Computed values

[DFT (PBEsol)] ordered In0.8Al0.2P0.6Sb0.4 (space group Imm2): formation energy from the elements = -0.15 eV/atom
[hybrid DFT (HSE06)] H4NiO2F2 (space group C2/m): highest spin moment of any atom = 1.718 μ_B
[DFT (PBEsol)] Au2Pt7 (space group P-31m) (remark: without LO-TO splitting): highest optical phonon frequency at Γ = 165 cm^-1
[optB88-vdW] W3Si5C8 (space group P3m1): DOS near EF (about ±0.4 eV) = 0.366 states/eV per atom
[DFT (PBEsol)] Co3Ga (space group Cmcm), no spin: volume per atom = 10.9 Å^3/atom
[DFT (r2SCAN)] RbTe (space group Pbam), ε_[100] = +1.6%, uniaxial: volume per atom = 40.7 Å^3/atom
[DFT (PBEsol)] niccolite (NiAs), +2.25% (0001) biaxial strain: frequency of the lowest Γ-point optical mode (negative values denote imaginary frequencies) = 99.70 cm^-1
[v2-sregTM] Y3RuTl3Ge2 (space group P-62m): DOS near EF (about ±0.2 eV) = 0.340 states/eV per atom
[hybrid DFT (HSE06)] Ag3AsO4 (space group R3c), ε_[11-20] = +0.5%, uniaxial: theoretical band gap = 1.29 eV [lab value: unstrained Ag3AsO4 (P-43n): band gap = 1.55 eV (powder, diffuse reflectance)]
[vdW-DF3-opt2] In3TiSn2N2 (space group P3m1): volume per atom = 19.8 Å^3/atom
[DFT (r2SCAN)] V3NP (space group I4/mcm), on the lattice of Cr3NP: average nearest-neighbor distance ⟨dNN⟩ = 2.020 Å, mean distance d_avg of the 2 nearest atoms from the V site = 1.946 Å
[rev-vdW-DF2] BaIn2O4 (space group R-3m): formation energy from the elements = -1.98 eV/atom
[DFT (PBEsol)] LaCo4Si (space group Cmmm): optical reflectance for 589 nm light = 58.14 %, n(589 nm) = 2.655, imaginary part of the refractive index at 589 nm = 3.466, n(193 nm) = 1.552, imaginary part of the refractive index at 193 nm = 1.885
[hybrid DFT (HSE06)] Ni2Fe2Co2Pd (space group Pm), Pm ordering, 42% unlike pairs: theoretical band gap = 0.00 eV
[rVV10] C5H10N10O2 (space group P-1), under 2 GPa (remark: doubtful): mh* (harmonic average over directions) = 6.856 mₑ
[DFT (PBEsol)] Cs2ReF6 (space group P-3m1): formation energy from the elements = -2.50 eV/atom